Calculated properties

DFT-LDA predicts that the gallium aluminum phosphide GaAl2P3 in No. 119 (uniaxial strain ∥ [001]: +1.6%, transverse dimensions constant) has a hole mass (harmonic mean over directions) of 0.299 m_e, an energy relative to the unstrained cell of 2.131 meV/atom and a uniaxial stress, positive in tension of 2.126 GPa.
GGA-PBEsol predicts that Zn2SeTe in P-4m2 (+2% uniaxial strain along [001]) has a mean electron mass of 0.08 m_e.
PET-OMat-S (machine-learned potential) gives Ca3GeP in No. 221 a bulk modulus of 36 GPa.
revPBE predicts that δ-TiH2 in Fm-3m has a density of states within about 0.2 eV of the Fermi level of 0.566 states/eV per atom and a mean Fermi velocity of 1.932 10⁵ m/s.
GGA-PBEsol gives IrSn2 intermetallic in No. 225 an electron-phonon coupling constant λ of 0.494 and an electrons' mean free path at 300 K of 8.125 nm.
GLLB-SC gives SrAlGeH in P3m1 (-1% biaxial strain in the (0001) plane) a hole mass (harmonic mean over directions) of 0.263 m_e.
WC gives ordered Mg0.5Zn0.5Te in No. 115 (biaxial ε_∥ = -0.5%, (001) plane) a hole mass (harmonic mean over directions) of 0.278 m_e.
GGA-PBEsol gives C15 LaRh2 in Fd-3m a Drude plasma energy (mean over directions) of 3.596 eV and a resistivity times mean free path, ρλ (mean over directions) of 17.65 10⁻¹⁶ Ω m².
DFT-LDA predicts that cubic TeZn has a volume of 27 Å³/atom. Experimentally, it has a volume of 28.22 Å³/atom (diffraction).
PET-MAD-S 1.6 (machine-learned potential) predicts that C2SiTi in No. 115 has a volume of 12 Å³/atom.
GGA-PBEsol predicts that AlNbRu2 intermetallic in No. 123 has a bulk modulus of 239 GPa.
r2SCAN meta-GGA gives the beryllium zinc selenide BeZn3Se4 in No. 215 a computed band gap of 2.5 eV.
DFT-LDA gives NaCl-type SbSc a volume of 24 Å³/atom. In the lab, it shows a volume of 25.05 Å³/atom (diffraction).
PET-OMat-S (machine-learned potential) predicts that MgSSe2Zn2 in No. 119 has a lowest optical phonon at the zone centre (negative if imaginary) of 64.76 cm⁻¹, a mean lattice thermal conductivity at 300 K of 11.65 W/(m K), a lattice thermal conductivity across the c axis at 300 K of 13.20 W/(m K) and a mean lattice thermal conductivity at 300 K with a single isotope of each element of 12.14 W/(m K).
DFT-LDA gives LiIrAl2 intermetallic in No. 225 a lowest optical phonon at the zone centre (negative if imaginary) of 212.6 cm⁻¹.
PET-OMAD-S (machine-learned potential) gives hexagonal B2Ta (at a pressure of 9 GPa) a volume of 9 Å³/atom. Experimentally, B2Ta (P6/mmm) at ambient pressure has a volume of 8.98 Å³/atom (diffraction).
GGA-PBEsol predicts that Nowotny–Juza CdLiN has an energy of formation of 0.0 eV/atom.
GGA-PBEsol gives KI in Fm-3m a shear modulus (Hill average) of 6.08 GPa, a Young's modulus (Hill average) of 15.65 GPa, an elastic constant C11 of 29.62 GPa, an elastic constant C12 of 3.46 GPa, an elastic constant C44 of 3.44 GPa and a Poisson's ratio (Hill average) of 0.286. Experiment gives KI (Fm-3m) a shear modulus of 6.2 GPa (cubic), a Young's modulus of 15.34 GPa (NaCl structure, polycrystal, 298 K, Voigt-Reuss-Hill average of single-crystal constants, from single-crystal elastic constants), a C11 of 27.5 GPa (NaCl type, single crystal, 298 K), a C12 of 4.5 GPa (295 K), a C44 of 3.64 GPa (ultrasonic pulse technique) and a Poisson's ratio of 0.29 (polycrystal, 298 K).
DFT-LDA gives diamond cubic Si in No. 227 a volume of 20 Å³/atom. In the lab, Si (Fd-3m) shows a volume of 20.02 Å³/atom (298 K, diffraction).
PBEsol on HSE06 bands + SOC gives wurtzite AlN in No. 186 an electron mobility at 300 K (mean over directions) of 800.3 cm²/(V s), an electron mobility at 300 K (in the basal plane) of 925.4 cm²/(V s), an electron mobility at 300 K (along c) of 550.1 cm²/(V s), an electron mobility at 300 K (along the stress) of 925.4 cm²/(V s), an electron mobility at 300 K (across the stress, on average) of 737.8 cm²/(V s) and a hole mobility at 300 K (mean over directions) of 68.79 cm²/(V s). As measured, it has an electron mobility of 426 cm²/(V s) and a hole mobility of 14 cm²/(V s) (wurtzite, 300 K, intrinsic).
GGA-PBEsol gives ordered Sc0.5Al0.5N in No. 160 (-1.6% axial strain in the [1-100] direction) a volume of 12 Å³/atom.
DFT-LDA predicts that MgZnO2 in P-4m2 (+1.6% biaxial strain in the (100) plane) has a hole mass (harmonic mean over directions) of 0.788 m_e.
GGA-PBEsol predicts that BiCa2NSr in No. 123 has a shear modulus (Hill average) of 45.80 GPa, a Young's modulus (Hill average) of 107.4 GPa, a highest zone-centre vibration of the computed cell of 408.7 cm⁻¹, a Poisson's ratio (Hill average) of 0.173, a longitudinal speed of sound in a polycrystal of 4.677 km/s and a transverse speed of sound in a polycrystal of 2.942 km/s.
HSE06 hybrid DFT gives B2 ILi a computed smallest direct gap of 2.564 eV. When ILi (Fm-3m) is measured, the optical gap is 5.94 eV (lowest exciton peak).
GGA-PBEsol gives As2BIn2P in No. 119 a lowest optical phonon at the zone centre (negative if imaginary) of 48.13 cm⁻¹.
SCC-DFTB (tight binding) predicts that diamond (C) has a mean electron mass of 0.37 m_e. As measured, it has an electron mass of 0.386 m_e (diamond, single crystal, conductivity, time-resolved cyclotron resonance).
GGA-PBEsol predicts that TaWN in P3m1 has a bulk modulus of 317 GPa.
r2SCAN meta-GGA predicts that Be in P63/mmc (-2.4% uniaxial strain along [0001]) has a resistivity times mean free path, ρλ (along c) of 22.01 10⁻¹⁶ Ω m² and a uniaxial stress, positive in tension of -9.726 GPa.
PBE+D3(BJ) gives rutile F2Mg in No. 136 (-1% axial strain in the [001] direction) a hole mass (harmonic mean over directions) of 2.994 m_e, an energy relative to the unstrained cell of 0.701 meV/atom and a uniaxial stress, positive in tension of -1.683 GPa.
GGA-PBEsol predicts that Ge2Si2TaW in No. 99 has a phonon-limited resistivity at 300 K of 17 μΩ cm.
GGA-PBEsol gives alpha-Li2O (strained +1.5% in shear between [001] and [110]) (remark: doubtful) a mean lattice thermal conductivity at 300 K of 19.19 W/(m K) and a mean lattice thermal conductivity at 300 K with a single isotope of each element of 19.75 W/(m K).
MS2 gives ordered InAs0.75Sb0.25 in No. 121 (remark: doubtful: it includes the strain energy of another functional's geometry) an energy of formation of -0.2 eV/atom.